Calculations on Be5Se2Te3 (I-4m2) (at 6 GPa) with DFT (PBEsol) (remark: without LO-TO splitting) yield a highest phonon wavenumber at q = 0 (without LO–TO splitting) of 612 cm^-1.

Calculations on AsClTe (No. 186) with PET-MAD-S 1.6+D3(BJ) (machine-learned potential) (remark: without LO-TO splitting) yield a highest phonon wavenumber at q = 0 (without LO–TO splitting) of 271 cm^-1.

Calculations on CdF2I2Rb2 (No. 139) (-1.5% biaxial strain in the (001) plane, other dimensions held) with DFT (PBEsol) (remark: without LO-TO splitting) yield a highest phonon wavenumber at q = 0 (without LO–TO splitting) of 233 cm^-1.

Calculations on Ba2AuCu2 (R-3m) with DFT (PBEsol) (remark: without LO-TO splitting) yield a highest phonon wavenumber at q = 0 (without LO–TO splitting) of 176 cm^-1.

With r²SCAN+D3(BJ), we obtain for BaCFO3Rb (No. 187) (remark: without LO-TO splitting) a highest phonon wavenumber at q = 0 (without LO–TO splitting) of 1416 cm^-1.

With hybrid DFT (HSE06), we obtain for WSnO4 (Pnna) (remark: without LO-TO splitting) a highest phonon wavenumber at q = 0 (without LO–TO splitting) of 999 cm^-1. Experiment gives it a highest zone-centre phonon of 778 cm⁻¹ (powder, micro-Raman spectroscopy).

Calculations on Cs2H6InNa (No. 225) (at 3 GPa) with PBEsol+D3(BJ)-ATM (remark: without LO-TO splitting) yield a highest phonon wavenumber at q = 0 (without LO–TO splitting) of 1461 cm^-1.

Calculations on CaNiSi2 (No. 160) with SevenNet-0 (machine-learned potential) (remark: without LO-TO splitting) yield a highest phonon wavenumber at q = 0 (without LO–TO splitting) of 365 cm^-1.